We ran DFT-r2SCAN on In2 Mg1 Sr3 (P4/mmm) and found that its mean atomic volume is 35 A^3/atom. When Au1 Cd1 Cs2 I1 (P4/nmm) is calculated with DFT-HSE06 (remark: without LO-TO splitting), the highest phonon wavenumber at q = 0 (without LO–TO splitting) is 120 cm-1. We ran r²SCAN+D3(BJ) on Br1 C1 N1 (Pmmn) (under 6 GPa pressure) and found that its lowest zone-center optical phonon frequency (negative if imaginary) is 87.24 cm-1. We ran rVV10 on Ag1 I1 (P-3m1) and found that its lowest zone-center optical phonon frequency (negative if imaginary) is 31.88 cm-1. When Ti2PS2 (C2/m) is calculated with HSE06+D3(BJ), the calculated electronic band gap is 0.0 eV. When Al1 Co1 Cu1 Ti1 (F-43m) is calculated with SCAN (remark: doubtful: a missing or small moment may come from starting with too little spin, or none), the mean atomic volume is 13 A^3/atom. When Zr2Sn2PtS10 (P-3m1) (at 1.5 GPa) is calculated with HSE06+D3(BJ), the calculated electronic band gap is 0.9 eV. We ran HISS on O8 Sb2 Sc1 Y1 (I-4m2) and found that its calculated electronic band gap is 5.4 eV. We ran DFT (LDA) on Co1 Pt3 Si8 (Pm-3m) (remark: without LO-TO splitting) and found that its highest phonon wavenumber at q = 0 (without LO–TO splitting) is 436 cm-1. When As4 Nb1 O4 Ta3 (P1) is calculated with DFT-r2SCAN, the lattice parameter a is 5.517 angstrom, the b lattice parameter is 5.711 angstrom, the lattice parameter c is 6.040 angstrom, the ρ is 8.856 g/cc and the mean nearest-neighbour distance is 2.198 angstrom. When Al5 Ti1 Y4 (P4/mmm) is calculated with DFT-PBEsol, the electronic density of states near the Fermi level (within about 0.2 eV) is 0.477 states/eV per atom, the spin polarisation near the Fermi level is -16.97 %, the shear modulus (VRH average) is 35.58 GPa, the polycrystalline Young's modulus (Hill) is 91.82 GPa, the elastic stiffness constant C11 is 89.56 GPa and the elastic stiffness constant C12 is 65.50 GPa. We ran HISS on Al4 Cr1 (Im-3m) and found that its calculated electronic band gap is 0.2 eV. When Hf1 Nb1 O4 (I-4m2) is calculated with DFT-HSE06 (remark: doubtful: it includes the strain energy of another functional's geometry), the enthalpy of formation is -3.0 eV per atom. When HfV2CN2 (I4mm) is calculated with DFT-HSE06, the enthalpy of formation is -1.1 eV per atom. When Al1 Ga3 Ge4 Pt4 (P-43m) (uniaxial strain ε = +2% along [001]) is calculated with CHGNet 0.3.0 (machine-learned potential) (remark: without LO-TO splitting), the highest phonon wavenumber at q = 0 (without LO–TO splitting) is 165 cm-1. We ran B3LYP+SOC on zircon-type LuVO4 and found that its mean atomic volume is 13 A^3/atom. As measured, it has a volume of 12.80 Å³/atom (298 K, diffraction).